| crystal | space group | system | functional | remark | calculated band gap [eV] | observed |
|---|---|---|---|---|---|---|
| 4H-Ag | P63/mmc, hexagonal | +2.4% [11-20] uniaxial strain, lateral dimensions fixed | TM | - | 0.00 | unstrained Ag (Fm-3m): band gap = 0 eV (a metal, no gap) |
| scandium aluminum nitride ScAl5N6 | P3m1, trigonal | +1.5% (0001) biaxial strain | LAK | - | 3.62 | - |
| Rb2YScSe4 | P2/m | +2.4% uniaxial strain along [001], other dimensions held | DD-r2SCANH | - | 3.12 | - |
| Mo2RhAg | Pmmm | on the lattice of Mo2RhNi | DFT-HSE06 | - | 0.00 | - |
| V4LiCuC2 | P-6m2 | on the lattice of V4AuCuC2 | DFT-r2SCAN | - | 0.00 | - |
| Ga3AlAs3Sb | R3m, rhombohedral | - | GW (G0W0@HSE06) | - | 1.15 | - |
| Fr2NbSeCl5 | I4mm, tetragonal | ε_[001] = -1.5%, uniaxial | DFT-HSE06 | - | 2.65 | - |
| PdPt5Ag2 intermetallic | Immm, orthorhombic | ε_[001] = +1.6%, uniaxial | r2SCAN+SOC | - | 0.00 | - |
| NbCu intermetallic | Cmcm, orthorhombic | - | HISS+SOC | - | 0.00 | - |
| potassium copper antimonide K5CuSb2 | R-3m, rhombohedral | - | DFT-HSE06 | - | 1.41 | - |
| SrCuTeF | P4/nmm, tetragonal | +2.4% [100] uniaxial strain, lateral dimensions fixed | rev-vdW-DF2 | - | 1.28 | - |
| TiAuGa | F-43m | on the lattice of HfAuGa | DFT (LDA) | - | 0.61 | - |
| GeO2 | Pnma, orthorhombic | - | SCAN | - | 3.55 | GeO2 (rutile, P42/mnm): band gap = 4.68 eV (10 K, optical absorption) |
| strontium zinc oxide Sr3ZnO4 | Cmmm, orthorhombic | - | TPSS | - | 2.02 | - |
| Na4BaSb2 | R-3m | on the lattice of Na4BaAs2 | B3PW91 | - | 1.99 | - |
| Ga4PSb3 | Cm, monoclinic | -2.4% (001) biaxial strain, out-of-plane dimension fixed | optB88-vdW | - | 0.00 | - |
| K2AlInO4 | P2/m | - | evGW0@r2SCAN | - | 5.17 | - |
| rubidium gold chloride Rb2AuCl | Fm-3m, cubic | - | HSEsol | - | 3.89 | - |
| Cd2PAt | I-42d, tetragonal | - | DFT-HSE06 | - | 1.46 | - |
| KCsLiVTe4 | I-4, tetragonal | - | DFT-PBEsol | - | 0.71 | - |
| yttrium gold silicide Y2Au3Si | R-3m, rhombohedral | - | DFT-HSE06 | - | 0.00 | - |
| Ba2TiMn3As4O2 | Fmmm, orthorhombic | - | PBEsol+DMFT | not the ground state | 0.00 | - |
| Sr2AlO3H | I4mm, tetragonal | at a pressure of 6 GPa | HSE12s | - | 5.56 | - |
| Cs3TaS2Se2 | Fmm2, orthorhombic | +2% (001) biaxial strain, out-of-plane dimension fixed | DFT-PBEsol | - | 2.49 | - |